Calculated properties

With AFQMC, we obtain for tetragonal RbClF (#139) a crystal binding energy relative to isolated atoms of 2.988 eV/atom. With HSE06, we obtain for trigonal Cu3FeC6N6 (#162) (-1.5% biaxial strain in the (11-20) plane, other dimensions held) a net spin moment of 0.06 μB/atom. Calculations on monoclinic ordered Hf0.5Zr0.5N (#12) (-0.5% biaxial strain in the (001) plane) with PET-OMAD-S (machine-learned potential) yield a cell volume per atom of 11.5 Å³ per atom. Calculations on trigonal Mo2WTaC4 (#156) (+1% biaxial strain in the (0001) plane) with LDA yield a DOS within ~0.2 eV of EF of 0.348 states/eV per atom. With r2SCAN, we obtain for orthorhombic TlSnAgS3 (#63) (-0.8% biaxial strain in the (001) plane) a longest Sn bond length in the first coordination shell of 3.015 Å and an out-of-plane strain normal to (001) of 0.457 %. Calculations on cubic Pt2Pu (#227) with SOGGA yield a B0 of 200 GPa. Calculations on quaternary Heusler AlCoFeTi with WC (remark: doubtful: the gap is so narrow that the bands may be crossed or inverted) yield a calculated energy band gap of 0.08 eV. With WC, we obtain for 2H-MoS2 (P63/mmc) (at 2 GPa) (remark: doubtful: it includes the strain energy of another functional's geometry) a H − H(1T) of -274.2 meV/atom. Calculations on Ga5Al3Te3Se5 (P3m1) (at 1 GPa) with HSE06+D3 yield a cell volume per atom of 26.2 Å³ per atom. With PBEsol, we obtain for rhombohedral SrBaSbBr (#160) a θD from elastic constants of 164.1 K. Calculations on orthorhombic C2N2S2Se (#62) with rVV10 yield a conduction-band effective mass of 0.75 m_0. Calculations on BaMgAgGa (R3m) (at 1.5 GPa) with r2SCAN yield a DOS within ~0.2 eV of EF of 0.584 states/eV per atom and a Fermi velocity averaged over the Fermi surface of 3.629 10⁵ m/s. With PBEsol, we obtain for Ba2IrZnO6 (Fm-3m) a B0 of 142 GPa. With r2SCAN, we obtain for trigonal ZnLuCsF6 (#149) a conduction-band effective mass of 0.56 m_0. Calculations on rhombohedral AlInO3 (#161) (-1% biaxial strain in the (0001) plane) with r2SCAN yield a lowest optical phonon frequency at Γ (imaginary shown as negative) of 154.0 cm⁻¹, an average ε∞ of 3.809, a polarization-averaged long-wavelength refractive index of 1.952 and a birefringence (ne − no) of -0.053. Calculations on Co3PO8 (R-3m) (at 20 GPa) with PBEsol yield a net spin moment of 0.17 μB/atom. With r²SCAN+D3(BJ), we obtain for InSe (C2/m) (-1% biaxial strain in the (100) plane) (remark: doubtful: it relaxed to a cell whose proportions differ from the given one's by over 8%) a mh* (harmonic average over directions) of 0.306 m_0, a strain energy of 0.963 meV/atom and an average in-plane stress (tensile positive) of -0.579 GPa. Experiment gives unstrained InSe (hexagonal) a hole mass of 0.5 m_e (in the basal plane). Calculations on rhombohedral AlRuO3 (#148) with PBEsol+DMFT yield a long-time d-shell moment in the paramagnet (maximum over sites) of 0.575 Bohr magnetons, a largest instantaneous d-shell magnetic moment of 1.381 Bohr magnetons and a mass enhancement m*/m of 1.812. Calculations on Th2NAsO (P2/m) with r2SCAN yield a cell volume per atom of 20.0 Å³ per atom. With r2SCAN, we obtain for Co2PtPd8 (C2/m) a DOS within ~0.4 eV of EF of 0.977 states/eV per atom, a degree of spin polarisation around EF of -36.12 % and a largest on-site spin moment of 2.308 Bohr magnetons. Calculations on rhombohedral NbZrRuN2 (#160) (-1% uniaxial strain along [0001]) with r2SCAN yield an average lateral strain of 0.253 %. With PET-OMat-S (machine-learned potential), we obtain for rhombohedral PbGe3Te4 (#160) a cell volume per atom of 31.2 Å³ per atom. With TPSS, we obtain for ZrRhPdCu (Pmmm) an E_f of -0.63 eV/atom. With PET-OMAD-S (machine-learned potential), we obtain for CaAl2Bi2 (R-3m) an E_f of -0.23 eV/atom. With r²SCAN+rVV10, we obtain for hexagonal manganese disulfide (#186) (-2.4% biaxial strain in the (0001) plane) a net spin moment of 1.00 μB/atom. With WC, we obtain for PtZn7Ni (Fmm2) (on the lattice of PtZn7Ag) a DOS within ~0.2 eV of EF of 0.325 states/eV per atom. With N12, we obtain for monoclinic Zn3CdS3Se (#8) a conduction-band effective mass of 0.17 m_0. With HSE06, we obtain for hexagonal AgPt2La3Mg3 (#189) a calculated energy band gap of 0.00 eV. Calculations on triclinic CdAg2GeSe2Te2 (#1) with PET-MAD-S 1.6 (machine-learned potential) yield a cell volume per atom of 29.6 Å³ per atom. With r2SCAN, we obtain for rhombohedral ordered In0.5Al0.5Te (#160) a calculated energy band gap of 0.00 eV. With PBEsol, we obtain for wurtzite-stannite copper cadmium germanium sulfide (#31) (-0.8% uniaxial strain along [001]) a cell volume per atom of 19.3 Å³ per atom. In the lab, unstrained Cu2CdGeS4 (Pmn21) shows a volume of 19.85 Å³/atom (diffraction). With r2SCAN, we obtain for orthorhombic Zr2B3 (#63) a θD from elastic constants of 797.5 K.